At the BLYP level, vanadyl molybdate (P4/n) shows an energy of formation of -2.33 eV per atom.

As measured, Ag2MoO4 (Fd-3m) has a static permittivity of 8.08 (ceramic, microwave, sintered at 450 C). At the B3LYP level, beta-silver orthomolybdate shows a static permittivity of 13.0.

Experimentally, CrC6O6 (Pnma) has a volume of 14.88 Å³/atom (11 K, diffraction). According to revPBE+D3, hexacarbonylchromium(0) (Pnma) (remark: D3 may have made this false) has a volume of 15.6 Å³ per atom.

In experiments on BiNbO4 (Pnna), the band gap is 3.08 eV (powder, diffuse reflectance). According to HSE06, corrected for spin-orbit coupling, bismutocolumbite (bismuth orthoniobate) has a calculated band gap of 4.17 eV.

At the HSEsol level, L12 TaRh3 shows a net moment of 0.00 μB per atom.

According to r²SCAN+D4, Rh2TiSn (I4/mmm) has a volume of 15.4 Å³ per atom.

Measurements on K3SbS4 (Cmc21) find a highest zone-centre phonon of 390 cm⁻¹ (powder, Raman). At the LDA level, orthorhombic potassium tetrathioantimonate (remark: without LO-TO splitting) shows a top optical phonon of 370 cm⁻¹.

In experiments on B4C (R-3m), the transverse speed of sound is 8.74 km/s (ceramic, density 2.51 g/cm3) and the Debye temperature is 1370 K (calorimetric). In experiments on B4C (phase not stated), the longitudinal speed of sound is 14.04 km/s (ceramic, density 2.516 g/cm3). At the PBE level, tetraboron carbide (Cm) shows a longitudinal speed of sound of 14.1 km/s, a transverse speed of sound of 8.87 km/s and a Debye temperature of 1495 K.

In experiments on RbF (Fm-3m), the zone-centre LO phonon is 286 cm⁻¹ (NaCl structure, 80 K, inelastic neutron scattering). According to r2SCAN, rock salt rubidium fluoride has a highest phonon at Γ with LO-TO splitting of 273 cm⁻¹ and a LO phonon at Γ of 273 cm⁻¹.

Measurements on GaP (F-43m) find a formation enthalpy of -100 kJ/mol (298 K, thermochemical tables). According to PET-MAD (a learned potential that was trained on r²SCAN), at its own relaxed structure and not DFT's, zinc blende gallium monophosphide (F-43m) has an energy of formation of -0.52 eV per atom.

When Ti2Ag (I4/mmm) is measured, a = 2.95 Å (MoSi2 type (C11b)). According to MS2, Ti2Ag (I4/mmm) has a lattice constant a of 2.949 Å and a lattice constant c of 11.664 Å.

At the AFQMC level, Cd2SiO4 (Fddd) (on the r2SCAN structure) (remark: in a supercell of 14 atoms, carried to the infinite crystal by the RPA) shows a volume of 12.4 Å³ per atom.

When BeAl2O4 (Pnma) is measured, the formation enthalpy is -2299 kJ/mol (orthorhombic). At the HSEsol level, BeAl2O4 (Pnma) shows an energy of formation of -3.19 eV per atom.

Experimentally, LuIr (Pm-3m) has a = 3.33 Å (CsCl type). According to vdW-DF2, B2 LuIr has a lattice constant a of 3.446 Å.

Experiment gives NaSc(SeO3)2 (Pnma) an optical gap of 5.5 eV (298 K, UV-vis diffuse reflectance). According to HSE06+D3, NaSc(SeO3)2 (Pnma) has a calculated band gap of 5.36 eV.

According to B3LYP, Na5Al3F14 (P4/mnc) has a calculated band gap of 9.11 eV.

When GdPdBi (F-43m) is measured, a = 6.691 Å (300 K, powder X-ray diffraction). According to r²SCAN+D4, half-Heusler GdPdBi has a lattice constant a of 6.707 Å.

In the lab, BeS (F-43m) shows a band gap of 5.5 eV. According to DD-r²SCANH, zinc blende beryllium monosulfide (r²SCAN-relaxed geometry) has a calculated band gap of 4.78 eV.

At the r²SCANh level, CeMoO4Cl (Pc) shows a calculated band gap of 2.03 eV.

In experiments on LuFe2 (Fd-3m), the saturation moment per atom is 1 μB (upper end of the range 2.85-3.00 quoted from two earlier measurements). At the revPBE level, C15 LuFe2 shows a net moment of 1.07 μB per atom.

Experiment gives AgPd(IO3)3 (P-1) a volume of 15.61 Å³/atom (173 K, diffraction). At the r²SCAN+rVV10 level, AgPd(IO3)3 (P-1) shows a volume of 15.0 Å³ per atom.

At the revPBE+D3 level, monoclinic sodium aluminum hexafluoride shows an electronic permittivity of 1.87.

As measured, GdAl2 (Fd-3m) has a saturation moment per atom of 2.277 μB (pendulum magnetometer). According to B3LYP, C15 GdAl2 has a net moment of 2.43 μB per atom.

Experimentally, InSe (R3m) has a formation enthalpy of -118 kJ/mol (at 298 K). At the r2SCAN level, rhombohedral indium(II) selenide shows an energy of formation of -0.68 eV per atom.

Measurements on Cs2AgF4 (I4/mmm) find a volume of 21.27 Å³/atom (diffraction). At the SCAN level, Cs2AgF4 (Cmce) shows a volume of 21.0 Å³ per atom.

When Sm4GaSbS9 (Aea2) is measured, a = 13.64, b = 13.983, c = 14.166 Å (293 K, diffraction, on the paper's own axes). At the r2SCAN level, Sm4GaSbS9 (Aea2) shows a lattice constant a of 13.704 Å, a lattice constant b of 14.097 Å and a lattice constant c of 14.343 Å.

As measured, LiTi2O4 (Fd-3m) has a Debye temperature of 685 K (spinel, 10 K, calorimetric, specific heat T^3 term). At the r²SCANh level, LiTi2O4 spinel shows a Debye temperature of 626 K.

When FeB (Pnma) is measured, the saturation moment per atom is 0.56 μB (FeB type, bulk magnetic measurements). According to revPBE, beta-FeB (Pnma) has a net moment of 0.60 μB per atom.

At the HSE06+D3 level, alpha′-NaV2O5 shows a spin moment of V of 0.39 μB.

Experiment gives CdP4 (P21/c) a band gap of 1.15 eV (monoclinic, polycrystal, thermal gap from electrical measurements, resistivity and Hall constant). At the G0W0@r²SCAN, plus r²SCAN's shift by spin-orbit coupling level, cadmium tetraphosphide (P2_1/c) (r²SCAN-relaxed geometry) shows a calculated band gap of 1.05 eV.

In the lab, MnO (Fm-3m) shows a zone-centre TO phonon of 268 cm⁻¹ (298 K, infrared absorption). At the revPBE level, rock salt manganous oxide (Fm-3m) shows a TO phonon at Γ of 161 cm⁻¹.

Experimentally, Ni3TeO6 (R3) has an ordered moment of 1.93 μB (for Ni, taken as equal on the three Ni sites, at 1.5 K, by neutron diffraction, on a powder). At the HSE06 level, trinickel tellurate (R3) shows a spin moment of Ni of 1.71 μB.